LiCu3MnSe4 [P-43m] / HSE06 hybrid DFT / maximum site-projected spin moment: 4.059 Bohr magnetons
rock salt PbSe, gadolinium substitutional on lead (GdPb), substituted fraction x = 1/16 / HISS (remark: doubtful) / maximum site-projected spin moment: 7.046 Bohr magnetons
VPt₄S₃Se₇ [Cm, #8], ultrathin sheet, 2 layers thick / r2SCAN meta-GGA / maximum site-projected spin moment: 1.377 Bohr magnetons
α-MnO₂(110), 20.6 Å thick film / HSE06 hybrid DFT (remark: not the ground state) / maximum site-projected spin moment: 2.774 Bohr magnetons
strontium iridium nickel oxide Sr₂IrNiO₆ [I4/m, #87], lanthanum substitutional on strontium (LaSr), substituted fraction x = 1/8 / r2SCAN meta-GGA / maximum site-projected spin moment: 1.750 Bohr magnetons
alpha-NiMoO₄ [C2/m, #12] / WC / maximum site-projected spin moment: 1.549 Bohr magnetons; vs experiment: ordered moment 1.62 μB (for Ni, 1.5 K, neutron powder diffraction)
ZrFeCo4 [F-43m] / HISS / maximum site-projected spin moment: 3.351 Bohr magnetons
HfZrTaTiO₈ [P2, #3] / r2SCAN meta-GGA / maximum site-projected spin moment: 0.823 Bohr magnetons / enthalpy of mixing ΔH_mix from the C222 end members Hf₂TaTiO₈ and Zr₂TaTiO₈: 0.659 meV atom⁻¹